DFT results

DFT (LDA) gives the (11-20) surface of GaBP2 (R3m) (3.5 Å film) an electron affinity of 4.36 eV.

r²SCAN+rVV10 gives a sheet of SnPtS2Se2 (C2/m) (2 layers) an electron affinity of 5.07 eV.

Experimentally, the (110) surface of GaP (F-43m) has an electron affinity of 3.74 eV ((110) face, photoemission ionisation energy less the band gap). PBE+D3(BJ) predicts that the (110) surface of zinc-blende GaP (F-43m) (3.8 Å film) has an electron affinity of 3.75 eV.

HSE06@PBE gives a (0001)-oriented slab of N4 Si3 (~7 Å thick, outermost N replaced by Sb) an electron affinity of 3.46 eV.

HSE06@PBE gives the (010) surface of Mg3Cd2O5 (Immm) (8.9 Å film) an electron affinity of 3.14 eV.

PBE+D3(BJ) gives a 2D slab of Mo1 S1 Te1 (Cm, No. 8) (2-layer) an electron affinity of 3.96 eV.

LAK gives the Cd2 Mg1 Se1 Te2(0 1 0) surface (Cm, No. 8) (4.5 Å thick) an electron affinity of 3.26 eV.

DFT (LDA) gives a 2D slab of Br1 P1 Pt1 (P3m1, No. 156) (2-layer) (remark: doubtful) an electron affinity of 4.80 eV.

DFT-r2SCAN gives the (110) surface of cubic BAs (F-43m) (10.2 Å film) an electron affinity of 4.70 eV.

DFT-PBEsol gives the ordered Zr0.5Hf0.5Se2(1 0 0) surface (I-4m2, No. 119) (10.5 Å thick) an electron affinity of 5.32 eV.

DFT-PBEsol predicts that a (110)-oriented slab of In1 P1 (~8 Å thick, outermost P replaced by Sb) has an electron affinity of 3.80 eV.

Measurements on BN (cubic, F-43m) find an electron affinity of -0.3 eV. rev-vdW-DF2 predicts that a 2D slab of rhombohedral BN (4-layer) (remark: doubtful) has an electron affinity of 1.58 eV.

In the lab, Al2 O3 (amorphous) shows an electron affinity of 3 eV. DFT (LDA) gives the Al2 O3(11-20) surface (R3m, No. 160) (6.0 Å thick) an electron affinity of 2.87 eV.

As measured, O2 Si1 (amorphous) has an electron affinity of 0.9 eV (298 K). DFT-PBE gives the O2 Si1(1 1 0) surface (I-4, No. 82) (18.8 Å thick) an electron affinity of 4.33 eV.

DFT-PBEsol gives the ordered CdS0.25Se0.75(0 1 0) surface (Cm, No. 8) (8.5 Å thick) an electron affinity of 4.27 eV.

SCAN predicts that the ordered Cs0.5K0.5F(1 1 0) surface (P4/mmm, No. 123) (11.7 Å thick) has an electron affinity of 0.37 eV.

HSE03 gives the Pb3 S1 Te2(10-10) surface (P-3m1, No. 164) (7.8 Å thick) an electron affinity of 4.04 eV.

PBE0@PBE gives the cubic AlP(1 1 0) surface (11.7 Å thick) an electron affinity of 3.92 eV.

In experiments on SnTe (cubic, Fm-3m), the electron affinity is 4.5 eV (298 K). DFT-PBEsol gives the (001) surface of rock-salt SnTe (Fm-3m) (6.3 Å film) an electron affinity of 3.41 eV.

DFT-PBEsol predicts that the (11-20) surface of HgGaAlO4 (R3m) (4.7 Å film) has an electron affinity of 4.99 eV.

DFT-r2SCAN gives the point defect Bi_Se (next to 1 Mo and 2 W) in a sheet of ordered W0.5Mo0.5SSe (1 of 12 replaced) (remark: doubtful) an electron affinity of 5.68 eV.

DFT (LDA) gives a 2D slab of 2H-WSSe (P6_3mc, No. 186) (2-layer) (remark: doubtful) an electron affinity of 3.62 eV.

Experiment gives ZnTe (cubic, F-43m) an electron affinity of 3.5 eV. PBE0@PBE gives the wurtzite ZnTe(10-10) surface (P6_3mc, No. 186) (15.1 Å thick) an electron affinity of 3.11 eV.

PBE+D3(BJ) predicts that the ordered Na0.5Li0.5Cl(11-20) surface (R-3m, No. 166) (5.6 Å thick) has an electron affinity of 1.90 eV.

DFT-HSE06 gives the ordered Si0.5Ge0.25Sn0.25(11-20) surface (R3m, No. 160) (film thickness: 8.2 Å, termination: H) an electron affinity of 3.23 eV.

SCAN gives the (11-20) surface of CuPt-ordered Ga2PAs (R3m) (3.9 Å film) an electron affinity of 3.69 eV.

In the lab, AlN (wurtzite, P63mc) shows an electron affinity of 1.9 eV (298 K). DFT-PBEsol predicts that the w-AlN(11-20) surface (9.4 Å thick) has an electron affinity of 2.99 eV.

PBE0@PBE predicts that a sheet of WMoS4 (Pmma) (3 layers) has an electron affinity of 3.57 eV.

vdW-DF-cx gives the La2 Li1 O6 Ta1(0 1 0) surface (P2_1/c, No. 14) (11.5 Å thick) an electron affinity of 2.03 eV.

r²SCAN+rVV10 gives a 2D slab of Janus SnSSe (P3m1, No. 156) (1-layer slab) (remark: doubtful) an electron affinity of 5.41 eV.

DFT (LDA) gives a 2D slab of Bi1 S3 Sb1 (P2_1/m, No. 11) (2-layer) an electron affinity of 5.30 eV.

DFT-PBE gives the ordered AlP0.75As0.25(0 1 0) surface (Cm, No. 8) (3.9 Å thick) an electron affinity of 3.77 eV.